When Ir (Fm-3m) is measured, the longitudinal speed of sound is 5.38 km/s (fcc, 293 K), the transverse speed of sound is 3050 m/s (fcc) and the Debye temperature is 425 K (A1). Within AM05, fcc Ir (Fm-3m) is found to have a longitudinal speed of sound of 5.64 km/s, a transverse speed of sound of 3.30 km/s and a Debye temperature of 451 K.
In experiments on CsCl (Pm-3m), the longitudinal speed of sound is 2.839 km/s (CsCl structure, polycrystal, derived from elastic constants and density, VRH average), the transverse speed of sound is 1.576 km/s (CsCl type, 293 K, Hill average from single-crystal constants, ultrasonic pulse) and the Debye temperature is 168 K. α-CsCl was studied in r2SCAN meta-GGA, where its longitudinal speed of sound equals 2.88 km/s, its transverse speed of sound equals 1.65 km/s and its Debye temperature equals 166 K.
As measured, Mo (Im-3m) has a longitudinal speed of sound of 6475 m/s, or 6.475 km/s (293 K), a transverse speed of sound of 3.35 km/s (polycrystal, 295 K) and a Debye temperature of 450 K (low-temperature value). Mo (Im-3m) was studied in BLYP, where its longitudinal speed of sound equals 6.17 km/s, its transverse speed of sound equals 3.22 km/s and its Debye temperature equals 419 K.
As measured, CaBi2 (Cmcm) has a Debye temperature of 157 K (orthorhombic ZrSi2 type, single crystal, calorimetric, low-temperature specific heat in 500 Oe). the Ca-Bi compound CaBi₂ (Cmcm) was studied in rev-vdW-DF2, where its longitudinal speed of sound equals 2.85 km/s, its transverse speed of sound equals 1.54 km/s and its Debye temperature equals 162 K.
Measurements on V2CAs (P63/mmc) find a Debye temperature of 444 K (211 MAX phase, calorimetric). V₂CAs MAX phase was studied in rVV10, where its longitudinal speed of sound equals 7.19 km/s, its transverse speed of sound equals 4.08 km/s and its Debye temperature equals 583 K.
In experiments on TaB2 (P6/mmm), the Debye temperature is 452 K (calorimetric, low-temperature heat capacity). AlB2-type TaB2 (P6/mmm) was studied in MS2, where its longitudinal speed of sound equals 6.92 km/s, its transverse speed of sound equals 4.08 km/s and its Debye temperature equals 642 K.
In the lab, InAs (F-43m) shows a longitudinal speed of sound of 4.28 km/s, a transverse speed of sound of 2.35 km/s and a Debye temperature of 248 K (cubic, 300 K). ZB InAs was studied in vdW-DF2, where its longitudinal speed of sound equals 3.65 km/s, its transverse speed of sound equals 2.07 km/s and its Debye temperature equals 213 K.
When NaCl (Fm-3m) is measured, the longitudinal speed of sound is 4.666 km/s (isotropic speed), the transverse speed of sound is 2.605 km/s (rock salt, 295 K, Hill average of measured single-crystal constants, ultrasonic pulse) and the Debye temperature is 321 K (from elastic constants at 4.2 K). Within BLYP, B1 NaCl is found to have a longitudinal speed of sound of 4.43 km/s, a transverse speed of sound of 2.57 km/s and a Debye temperature of 295 K.
In the lab, Y3Al5O12 (Ia-3d) shows a longitudinal speed of sound of 8.52 km/s (garnet, 298 K, zero-pressure intercept of fit to high-pressure data, sideband fluorescence), a transverse speed of sound of 5.03 km/s (garnet, single crystal) and a Debye temperature of 741 K (garnet, single crystal, from elastic constants, from measured elastic constants, Brillouin scattering). Within rVV10, YAG (Y₃Al₅O₁₂) (Ia3̄d) is found to have a longitudinal speed of sound of 8.39 km/s, a transverse speed of sound of 4.86 km/s and a Debye temperature of 718 K.
CaMgSi (Pnma) was studied in DFT (PBE), where its longitudinal speed of sound equals 6.83 km/s, its transverse speed of sound equals 4.24 km/s and its Debye temperature equals 489 K.
In the lab, K (Im-3m) shows a longitudinal speed of sound of 2600 m/s, a transverse speed of sound of 1.12 km/s (cubic, 0 K) and a Debye temperature of 91 K (compiled low-temperature limit). Within optB88-vdW, K (Im-3m) is found to have a longitudinal speed of sound of 2.46 km/s, a transverse speed of sound of 1.18 km/s and a Debye temperature of 89.8 K.
Experimentally, Bi2Se3 (R-3m) has a Debye temperature of 182 K (0 K). Within vdW-DF-cx, α-Bi₂Se₃ is found to have a longitudinal speed of sound of 2.99 km/s, a transverse speed of sound of 1.74 km/s and a Debye temperature of 182 K.